Computed values

1. TiC (P63/mmc), (0001) surface, 17.2 Å film: GGA-PBE E_vac − E_F 4.14 eV [observed: TiC (Fm-3m): work function 3.53 eV]
2. α-Ta2C: GGA-PBEsol N(E) within ~0.2 eV of E_F 0.233 states/eV per atom, average Fermi velocity 4.379 10⁵ m/s
3. B-Nb2O5 (C2/c): GGA-PBE unit-cell parameter a 12.88 Å, b-axis length 4.941 Å, c-axis length 5.636 Å [observed: a = 12.73 Å (crystal structure determination, on the paper's own axes)]
4. Co1 Ge6 Ni1 Ru1 (P3m1), point defect In_{Ge} (next to 1 Co, 6 Ge and 3 Ru), 1 in every 24 substituted: GGA-PBE unit-cell parameter a 4.023 Å, c-axis length 10.43 Å, mean dopant–neighbour distance over the 10 closest atoms 2.870 Å, per-atom volume change ΔV/V_0 0.615 %
5. C1 N5 Ta6 (Amm2), (010) surface, film 13.7 angstroms in thickness: r²SCAN E_vac − E_F 4.65 eV
6. GaSn, (100) film, about 11 Å thick, with Ge for the outermost Sn: PW91 N(E) within ~0.2 eV of E_F 0.489 states/eV per atom
7. hcp Ir (P63/mmc), (10-10) surface, 14.3 Å film: WC (remark: doubtful: it includes the strain energy of another functional's geometry) surface formation energy 2.64 J/m2
8. Li1 Zn1, (001) slab, approximately 7 Å thick, with Ag on the outermost Li sites: GGA-PBE E_vac − E_F 4.09 eV
9. zinc-blende SiGe (F-43m), (110) surface, 3.9 Å film, hydrogen-capped: r²SCAN conduction band minimum below the vacuum level 2.73 eV
10. C49 TiSi2 (Cmcm), (001) surface, 7.1 Å film: GGA-PBEsol mean nearest-neighbour (NN) spacing 2.454 Å, separation of the film's two opposite outermost atomic planes 5.533 Å, minimum atomic pair distance r_min 2.369 Å
11. NaGa4 (I4/mmm), neutral Ga vacancy (4-fold site), 25-atom cell, Ga-rich: LDA (remark: doubtful: it includes the strain energy of another functional's geometry) ΔE_f 1.10 eV
12. Ge1 Si2 (P3m1): HSE06@PBE calculated max. energy gap near E_F 1.001 eV, calculated HOMO-LUMO energy gap ΔE_HL 1.001 eV
13. Cd6 S1 Se4 Te1 (Cm): GGA-PBE (remark: doubtful: it includes the strain energy of another functional's geometry) Cd3SSe2–Cd3TeSe2 mixing energy (Cm endmembers as reference) 1.387 meV/atom
14. RhAl3 (P4/mmm), (110) surface, 4.0 Å film: r²SCAN E_vac − E_F 4.50 eV
15. RuIr (P-6m2), (11-20) surface, 5.4 Å film: GGA-PBEsol mean nearest-neighbour (NN) spacing 2.554 Å, separation of the film's two opposite outermost atomic planes 3.837 Å, minimum atomic pair distance r_min 2.545 Å
16. B1 Ga2 P3 (Cc), point defect B_{i}^{0}, supercell of 36 atoms: r²SCAN calculated max. energy gap near E_F 1.018 eV, calculated HOMO-LUMO energy gap ΔE_HL 0.000 eV